In experiments on NiFe (alloy, Fm-3m), the saturation moment per atom is 1.64 μB (magnetic induction).
Q: What does r2SCAN meta-GGA give for tetrataenite (NiFe)?
A: The total magnetic moment per atom is 1.71 μB/atom.

Task: estimate the DFT-LDA result for hexagonal indium monotelluride (space group P-6m2).
Answer: relative energy vs. the C2/m polymorph -19.10 meV/atom

Q: What does DFT (PBEsol) give for famatinite (Cu3SbS4) (+0.75% equibiaxial strain in (001))?
A: The energy difference ΔE with respect to the unstrained lattice is 0.475 meV/atom and the ⟨σ_∥⟩ (tension positive) is 0.584 GPa.

Task: estimate the LDA+U result for tetragonal SnWO5 (space group I4mm).
Answer: theoretical energy gap 2.05 eV

Q: What does WC give for orthorhombic W2MoO9 (space group Cmmm)?
A: The V/N is 15.0 Å³/atom.

In the lab, BP (F-43m) shows a volume of 11.77 Å³/atom (diffraction).
Task: estimate the DFT (PBE) result for zinc-blende BP (space group F-43m).
Answer: V/N 11.7 Å³/atom

Task: estimate the DFT (PBEsol) result for trigonal Zn6SeS2Te3 (space group P31m).
Answer: harmonic average of the effective mass of holes over crystal directions 0.220 mₑ, isotropic shear modulus μ (Hill approximation) 26.40 GPa, Hill-averaged Young's modulus 68.86 GPa, elastic stiffness constant C11 95.12 GPa and elastic stiffness constant C12 42.41 GPa

Q: What does MACE-MPA-0+D3(BJ) (machine-learned potential) give for BaPbHf2O6 (space group Cm)?
A: The wavenumber of the lowest-lying optical phonon at the Brillouin zone centre (negative if imaginary) is -26.90 1/cm.

Q: What does DFT (PBEsol) give for rhombohedral bismuth scandate (space group R3c) ((0001) biaxial strain, ε_∥ = -1.5%, ε_⊥ = 0)?
A: The mean nearest-neighbour distance is 2.093 angstrom and the maximum first-shell Bi–neighbour separation r_max is 2.416 angstrom.

Task: estimate the DFT (PBEsol) result for orthorhombic ordered Cd0.2Hg0.4Zn0.4Te (space group Imm2) (uniaxial strain ∥ [100]: +1.5%).
Answer: wavenumber of the lowest-lying optical phonon at the Brillouin zone centre (negative if imaginary) 18.83 1/cm

Q: What does r2SCAN meta-GGA give for MnFeNi (space group P3m1) (+5.4% shear strain between [0001] and [1-100])?
A: The theoretical energy gap is 0.00 eV.

Q: What does rev-vdW-DF2 give for rhombohedral ordered In0.5Ga0.5Se (space group R3m) (uniaxial strain ∥ [1-100]: +1.5%)?
A: The energy difference ΔE with respect to the unstrained lattice is 1.130 meV/atom and the axial stress under uniaxial loading (tensile positive) is 0.926 GPa.